{"compound": "Ni2ZrAl", "space_group": "Fm-3m", "method": "PET-OMat (a learned potential that was trained on PBE), at its own relaxed structure and not DFT's", "formation energy [eV atom⁻¹]": -0.62}
{"compound": "m-lanthanum vanadate", "method": "HSEsol", "maximum phonon frequency at Γ with the non-analytical term correction [cm⁻¹]": 984}
{"compound": "Pt2B", "space_group": "P63/mmc", "method": "r2SCAN+D4", "formation energy [eV atom⁻¹]": -0.20}
{"compound": "TlPbI3 (thallium lead iodide)", "space_group": "Cmcm, #63", "method": "r2SCAN0", "volume per atom [Å^3/atom]": 42.1, "measured": "volume = 40.81 Å³/atom (diffraction)"}
{"compound": "CsCl-type RuSc", "method": "LAK", "cell parameter a [Å]": 3.242, "measured": "a = 3.203 Å (CsCl type)"}
{"compound": "BeAl6O10 (beryllium hexaaluminate)", "space_group": "P2_1/c, #14", "method": "B3LYP", "theoretical lowest direct bandgap [eV]": 7.75}
{"compound": "alunite (KAl3S2O14H6)", "method": "PBE", "longitudinal sound speed [km/s]": 6.31, "transverse speed of sound [km/s]": 3.97, "TD [K]": 589}
{"compound": "orthorhombic silicon phosphide", "space_group": "Cmc2_1, #36", "method": "PBE+D3", "cell parameter a [Å]": 3.500, "length of lattice vector b [Å]": 20.403, "unit-cell edge length c [Å]": 13.205, "measured": "a = 3.526, b = 20.563, c = 13.666 Å (single crystal, 293 K, single-crystal X-ray diffraction, on the paper's own axes)"}
{"compound": "Ta", "space_group": "Im-3m", "method": "r2SCAN", "cell parameter a [Å]": 3.305, "measured": "a = 3.3 Å (cubic)"}
{"compound": "L21 SnCuRh2", "method": "vdW-DF-cx", "cell parameter a [Å]": 6.141, "measured": "a = 6.146 Å (diffraction)"}
{"compound": "MgGa2S4 (magnesium thiogallate)", "space_group": "C2/c, #15", "method": "r2SCAN+D3", "ε_inf": 5.22}
{"compound": "IrGe", "space_group": "Pnma, #62", "method": "r2SCAN", "formation energy [eV atom⁻¹]": -0.34, "measured": "formation enthalpy = -66.21 kJ/mol (direct synthesis calorimetry)"}
{"compound": "orthorhombic silicon diselenide", "space_group": "Ibam, #72", "system": "on the r2SCAN+rVV10 structure", "method": "PBE0", "theoretical energy band gap [eV]": 3.34, "measured": "SiSe2 (phase not stated): band gap = 2.4 eV"}
{"compound": "BiPdGd", "space_group": "F-43m, #216", "method": "PBE0", "theoretical lowest direct bandgap [eV]": 0.96, "measured": "band gap = 0.07 eV (polycrystal, thermal activation of resistivity above room temperature)"}
{"compound": "iron aluminate spinel", "method": "r2SCAN+rVV10", "cell parameter a [Å]": 8.118, "measured": "a = 8.136 Å (spinel)"}
{"compound": "Li2GeO3 (lithium metagermanate)", "space_group": "Cmc2_1, #36", "method": "revPBE", "remark": "the highest polar mode's", "Γ-point TO mode frequency [cm⁻¹]": 753}
{"compound": "Ta2K3AsSe11", "space_group": "Cc, #9", "method": "optB88-vdW", "cell parameter a [Å]": 14.983, "length of lattice vector b [Å]": 12.969, "unit-cell edge length c [Å]": 9.956, "lattice angle β [deg]": 100.31}
{"compound": "Zn2GeO4", "space_group": "R-3", "method": "BLYP", "cell parameter a [Å]": 14.584, "unit-cell edge length c [Å]": 9.744, "measured": "a = 14.233, c = 9.526 Å (undoped, XRD Rietveld refinement)"}
{"compound": "Ti5Si3 (pentatitanium trisilicide)", "space_group": "P6_3/mcm, #193", "method": "MS2", "volume per atom [Å^3/atom]": 15.3, "measured": "volume = 15.57 Å³/atom (diffraction)"}
{"compound": "rock-salt calcium sulfide", "method": "HSEsol", "remark": "of the electrons alone, at long wavelengths", "index of refraction": 2.13, "Δn": 0.000}
{"compound": "TaCl5 (tantalum pentachloride)", "space_group": "C2/m, #12", "method": "vdW-DF2", "volume per atom [Å^3/atom]": 28.4, "measured": "volume = 26.38 Å³/atom (193 K, diffraction)"}
{"compound": "TiOBr", "space_group": "Pmmn", "method": "vdW-DF3-opt2", "volume per atom [Å^3/atom]": 17.8, "measured": "volume = 18.77 Å³/atom (diffraction)"}
{"compound": "L12 Rh3Sc", "method": "r2SCANh", "cell parameter a [Å]": 3.883, "measured": "a = 3.909 Å (diffraction)"}
{"compound": "CsGeB3O7", "space_group": "Pna2_1, #33", "method": "RPBE", "volume per atom [Å^3/atom]": 15.8, "measured": "volume = 13.69 Å³/atom (293 K, diffraction)"}
{"compound": "Fe2GeO4 (iron orthogermanate)", "space_group": "Fd-3m, #227", "method": "PBE", "volume per atom [Å^3/atom]": 10.8, "measured": "volume = 10.63 Å³/atom (diffraction)"}
{"compound": "dolomite calcium magnesium carbonate", "space_group": "R-3, #148", "method": "vdW-DF-cx", "cell parameter a [Å]": 4.827, "unit-cell edge length c [Å]": 15.905, "measured": "a = 4.808, c = 16.01 Å (dolomite, 299 K, X-ray diffraction)"}
{"compound": "spinel Ti2LiO4", "method": "AM05", "remark": "without LO-TO splitting", "highest Γ-point phonon frequency [cm⁻¹]": 628, "measured": "Ti2LiO4 (Fd-3m): highest zone-centre phonon = 625.4 cm⁻¹ (film, 294 K, polarised Raman scattering)"}
{"compound": "hexagonal InSc3", "method": "r2SCAN+rVV10", "μ_spin(Sc) [μ_B]": 0.46, "measured": "ordered moment = 0.045 μB (for Sc, zero-field magnetization extrapolated to T = 0)"}
{"compound": "VCu2RbS4", "space_group": "Ama2, #40", "method": "PBE+U", "cell parameter a [Å]": 7.530, "length of lattice vector b [Å]": 18.752, "unit-cell edge length c [Å]": 5.448, "measured": "a = 7.382, b = 18.187, c = 5.413 Å (293 K, diffraction, on the paper's own axes)"}
{"compound": "W2BiEuO9", "space_group": "Pnma, #62", "method": "PBE+U", "net magnetization [μB per atom]": 0.46}
{"compound": "alpha-nickel(II) sulfide", "method": "r2SCAN0", "theoretical energy band gap [eV]": 3.73, "measured": "band gap = 0.15 eV (hexagonal NiAs-type, low-temperature phase, single crystal, optical reflectivity)"}
{"compound": "sursassite Mn2Al3Si3O14H3", "method": "r2SCAN", "C33 [GPa]": 286, "C44 [GPa]": 65.8, "C66 [GPa]": 93.5}